Th₂Os [P3̄m1] was studied in r2SCAN+rVV10, where its volume equals 30.1 Å³ per atom. brownmillerite Ca₂MnFeO₅ was studied in r2SCAN+U, where its shear modulus equals 59 GPa and its Young's modulus equals 155 GPa. Sc₈Te [I4/mmm] was studied in r2SCAN+rVV10, where its formation energy equals -0.18 eV per atom. TiWB(010) [Cmcm] was studied in DFT-r2SCAN (remark: on the Ti side of (010), next to Ti), where its energy of H2O's fragments side by side in r2SCAN equals -2.90 eV. Within the study of adsorption in HSE06 (starting from r2SCAN's structures), the (100) surface of NiO [Fm-3m] (slab: large) is found to have an adsorption energy of H by HSE06 of 1.06 eV. Within DFT-r2SCAN, interstitial silicon in n = 3 Ruddlesden–Popper Sr₄Ti₃O₁₀ (remark: may include the filling of a band) is found to have a binding energy of one added Si atom of -4.30 eV. Within DFT-r2SCAN, Na₉ScMo₆O₂₄ [R3̄] is found to have a formation energy of -2.31 eV per atom. Sb on Te's site in K6CdTe4 [P63mc] was studied in the study of a defect (r2SCAN+rVV10, against HSE06's band edges), where its defect's formation energy in mid-gap, under the growth that favours it equals 1.04 eV. Within the study of doping limits (r2SCAN+rVV10, against HSE06's band edges), chalcopyrite magnesium germanium arsenide is found to have a n-type doping limit below the conduction-band bottom of 0.17 eV, a p-type doping limit above the valence-band top of 0.14 eV and a higher doping limit of 0.17 eV. Within r2SCAN with independent particles and HSE06's gap, where absorption reaches 1 per μm, TiSn2O6 [P42/mnm] (gap: HSE06, wavelength: 589, thickness: 500) (remark: 0.89 eV above the gap) is found to have a photon energy at which absorption reaches 1 per μm of 4.43 eV. NdCu₂Mn₅O₁₂ [Immm] was studied in DFT-r2SCAN, where its bulk modulus equals 221 GPa. Within r2SCAN+U, manganese(III) phosphate (MnPO₄) [Pnma] is found to have a density of 3.76 g/cm³ and an energy above competing phases of 5 meV/atom. Experimentally, it has a density of 3.4 g/cm³ (purpurite). wurtzite CdTe [P63mc] was studied in DFT-HSE06, where its computed band gap equals 1.56 eV. In the lab, CdTe (P63mc) shows a band gap of 1.47 eV (film, UV-Vis absorption). Within DFT-PBEsol, Ba₃MgIr₂O₉ [P6₃/mmc] is found to have a computed band gap of 0.00 eV. Within DFT-r2SCAN, CeMnGe [P4/nmm] is found to have a bulk modulus of 63 GPa. Sr₂HfS₄ [Pbam] was studied in DFT-HSE06, where its formation energy equals -2.08 eV per atom. Within DFT-r2SCAN, Ga₇Al₂₄SbN₃₂(010) [Cm] is found to have a surface energy of 2.27 J/m². Within DFT-r2SCAN, Mg₁₅PtHf₈O₃₂ [P1] is found to have a computed band gap of 2.62 eV. Within r2SCAN+rVV10, Ni₃Zn [Pm3̄m] is found to have a density of 9.20 g/cm³, an energy above competing phases of 22 meV/atom, a cohesive energy of 4.21 eV/atom and a states at Fermi level of 0.62 per eV per atom. Within DFT-r2SCAN, Ca₂Pt₇ZnP₃(001) [I4̄m2] is found to have a surface energy of 1.41 J/m². Within DFT-r2SCAN, the (10-14) surface of KPrO2 [R-3m] is found to have a surface energy of 0.59 J/m². Within DFT-r2SCAN, phosphorus oxynitride (PON) [I2₁2₁2₁] is found to have a formation energy of -1.28 eV per atom. In experiments on PON (alloy, I-42d), the formation enthalpy is -371.7 kJ/mol (298 K, high-temperature solution calorimetry in sodium molybdate melt). cobalt dioxide (CoO₂) [Pnnm] was studied in r2SCAN+U, where its volume equals 8.3 Å³ per atom. Experiment gives CoO2 (Cm) a volume of 10.12 Å³/atom (diffraction). Within DFT-r2SCAN, the (100) surface of rock-salt TiC [Fm-3m] (remark: on (100), N next to Ti, H to C and Ti) is found to have a barrier to splitting gaseous NH3 in r2SCAN of 0.40 eV, a barrier to splitting adsorbed NH3 in r2SCAN of 1.12 eV and a transition-state energy for splitting NH3 in r2SCAN of 0.401 eV.